DFT results

formula, space group, case, method, remark, result, experiment
WIr2Co, Ama2, -, r2SCAN, -, density of states within about 0.2 eV of the Fermi energy 0.712 states/eV per atom; Voigt–Reuss–Hill shear modulus 177.9 GPa; Hill-averaged Young's modulus 457.1 GPa; ν_H 0.285; longitudinal wave speed c_L in a polycrystal 5.542 km s⁻¹; S-wave velocity of the polycrystalline material 3.041 km s⁻¹, -
AlGa3AsSb3, P3m1, +1% biaxial strain in the (0001) plane, PET-OMat-S (machine-learned potential), -, elastic strain energy 1.828 meV/atom; average in-plane stress (σ_xx + σ_yy)/2 (tensile > 0) 1.024 GPa, -
Co2Sn3, P-3m1, -, r2SCAN, -, calculated band-gap energy 0.00 eV, -
Pd6PbSb, P4/mmm, -, r2SCAN, -, density of states within about 0.2 eV of the Fermi energy 0.463 states/eV per atom, -
C7H5Br2NO2, P-1, -, rVV10, -, m_h* (harmonic average over directions) 2.880 m_0, -
In3PAs2, Pm, ordered Pm structure with 44% unlike-atom pairs, HSE06, -, calculated band-gap energy 0.65 eV, "In3PAs2 (alloy, F-43m): band gap 0.7 eV (0 K, transmission edge and photoluminescence)"
GaPO4, I41/a, at 6 GPa, HISS, -, calculated E_g^dir 7.780 eV, GaPO4 (P3121) at ambient pressure: band gap 7.1 eV
Sr2OTe, P4/nmm, -, PBEsol, -, strong optical absorption onset E_onset at 10 μm⁻¹ 2.947 eV; reflectance at 589 nm 20.97 %; index of refraction at 589 nm 2.690; imaginary part of the refractive index at 589 nm 0.020; index of refraction at 193 nm 1.688; imaginary part of the refractive index at 193 nm 1.816, -
SrB6 (strontium hexaboride), Pm-3m, -, PBEsol, without LO-TO splitting, highest optical phonon frequency at Γ 1246 cm⁻¹, -
Ba2Mg4PbSn3, P-4m2, -, PBEsol, -, average volume per atom 28.8 Å^3/atom, -
Ti2PtS6, P-3m1, -, rev-vdW-DF2, -, incompressibility 43 GPa, -
YRu, P63/mmc, -, r2SCAN, -, unit cell dimension a 4.707 Å; c 4.784 Å; theoretical density 6.872 g/cm^3; average nearest-neighbor distance 2.681 Å, -